Calculated properties

Calculations on ScB$_5$N$_6$ in R32 with PBE+D3(BJ) yield a calculated smallest direct gap of 2.419 eV. Calculations on SrC$_2$N$_2$S$_2$ in C2/c (biaxially strained by -1% in the (001) plane) with PBEsol yield a volume of 18.3 Å³ per atom. Experimentally, unstrained SrC2N2S2 (C2/c) has a volume of 19.12 Å³/atom (diffraction). With PBEsol, we obtain for orthorhombic magnesium copper oxide MgCuO2 in Amm2, no. 38 a formation energy of -1.61 eV per atom. With PBE, we obtain for ordered Hf$_{0.5}$Zr$_{0.5}$Si in Pmc2$_1$ a density of states within about 0.2 eV of the Fermi level of 0.253 states/eV per atom. With PBE, we obtain for Ni$_3$Cu$_3$Sn$_2$ in Pm (at a pressure of 9 GPa) a density of states within about 0.2 eV of the Fermi level of 0.478 states/eV per atom. With PBE+U, we obtain for LiCr$_4$Mn$_3$O$_{12}$ in Im$\bar{3}$ a lattice constant a of 7.414 Å. With vdW-DF-C09, we obtain for CaFeCO$_2$ in P4/mmm (using the SrFeCO$_2$ cell parameters) a net magnetic moment of 0.34 μB per atom. With PET-OMat-S (machine-learned potential), we obtain for BaSnS$_3$ in P6$_3$/mmc (remark: without LO-TO splitting) a highest zone-center phonon frequency of 324 cm⁻¹. Calculations on Pt2NiCu in P-6m2 with EAM (force field) yield a lowest optical phonon at the zone centre (negative if imaginary) of 46.25 cm⁻¹. With non-SCC DFTB (tight binding), we obtain for alpha-cristobalite SiO2 in P41212 (+3% biaxial strain in the (110) plane) an energy relative to the unstrained cell of 3.364 meV/atom and a mean in-plane stress, positive in tension of 1.323 GPa. Calculations on MnRu$_3$B$_2$C$_2$ in P$\bar{6}$m2 with SevenNet-l3i5 (machine-learned potential) yield an elastic constant C44 of 36.04 GPa. Calculations on beta-Hg2MoO4 in P21/c (+1.6% uniaxial strain along [001]) with r²SCAN+D3(BJ) yield a lattice constant a of 5.125 Å, a lattice constant b of 8.935 Å, a lattice constant c of 11.01 Å, a density of 7.536 g/cm³, a mean distance to the nearest neighbour of 1.891 Å and a shortest distance from Hg to its first shell of neighbours of 2.174 Å. In experiments on Hg2MoO4 (P21/c), a = 5.113, b = 9.018, c = 10.86 Å (diffraction, on the paper's own axes).